Task: estimate the vdW-DF-cx result for a two-dimensional crystal of Sn2SSe (P2_1/m) (2 ML).
Answer: electron affinity χ 3.65 eV

Task: estimate the GLLB-SC result for a (11-20)-oriented surface of ZnCd2Se2Te (P3m1) (6.6 Å thick film).
Answer: calculated energy gap 2.71 eV

Task: estimate the SevenNet-0+D3(BJ) (machine-learned potential) result for wurtzite zinc telluride.
Answer: volume 28.2 Å³/atom
Measurements on it find a volume of 27.59 Å³/atom (diffraction).

Task: estimate the PBE result for a (110)-oriented surface of orthorhombic tridymite (silicon(IV) oxide) (C222_1) (13.0 Å thick film) (remark: doubtful: it includes the strain energy of another functional's geometry).
Answer: surface energy per unit area 1.80 J/m^2
As measured, SiO2 (amorphous) has a mean surface energy of 0.259 J/m² (296 K, heat of solution).

Task: estimate the PBE+D3(BJ) result for a two-dimensional crystal of MoReS4 (molybdenum rhenium sulfide) (Pmma) (1L).
Answer: cleavage energy Ecl 0.58 J/m^2

Task: estimate the rigid-ion Morse (force field) result for a (001)-oriented surface of Al2Si2O7 (C2/c) (8.8 Å thick film).
Answer: surface energy per unit area 2.38 J/m^2

Q: What does PBE give for the (100) surface of In2AlP2As (Imm2) (8.3 Å film)?
A: The surface energy per unit area is 0.61 J/m^2.

Q: What does r2SCAN give for a (110)-oriented surface of zinc-blende scandium(III) nitride (8.6 Å thick film)?
A: The mean NN distance is 2.053 Å, the film thickness (nucleus to nucleus) is 6.727 Å and the shortest nearest-neighbor distance is 2.013 Å.

Q: What does PBE give for B1 gadolinium(III) nitride?
A: The net spin moment is 3.50 μ_B/atom.
Measurements on it find a saturation moment per atom of 3.3 μB (0 K).

Task: estimate the RPBE result for a (11-20)-oriented surface of MgZnSSe (P3m1) (6.1 Å thick film) (remark: doubtful: it includes the strain energy of another functional's geometry).
Answer: surface energy per unit area 0.33 J/m^2

Task: estimate the PBE result for a neutral gold vacancy (VAu) in AuCu I (32-atom supercell).
Answer: density of states within about 0.4 eV of the Fermi energy 0.300 states/eV per atom

Q: What does HSE06 give for a (001)-oriented surface of galena (lead sulphide) (Fm-3m) (17.7 Å thick film)?
A: The VBM depth below vacuum is 4.68 eV.
When PbS (Fm-3m) is measured, the ionisation energy is 5 eV (photoemission threshold).

Task: estimate the PBE result for the Li-Ag compound LiAg2 (P-3m1).
Answer: density of states within about 0.4 eV of the Fermi energy 0.282 states/eV per atom

Task: estimate the LDA result for Pt2CuIn (P4/mmm).
Answer: density of states within about 0.4 eV of the Fermi energy 0.282 states/eV per atom

Q: What does rev-vdW-DF2 give for a neutral lithium interstitial (Li_i) in CdCl2-type nickel diiodide (R-3m) (24-atom supercell) (remark: doubtful)?
A: The total spin moment per cell is 0.002 μ_B and the largest on-site spin moment is 1.131 μ_B.

Task: estimate the LDA result for a (001)-oriented surface of gamma-TiCu (17.5 Å thick film).
Answer: density of states at the Fermi energy 1.008 states/eV per atom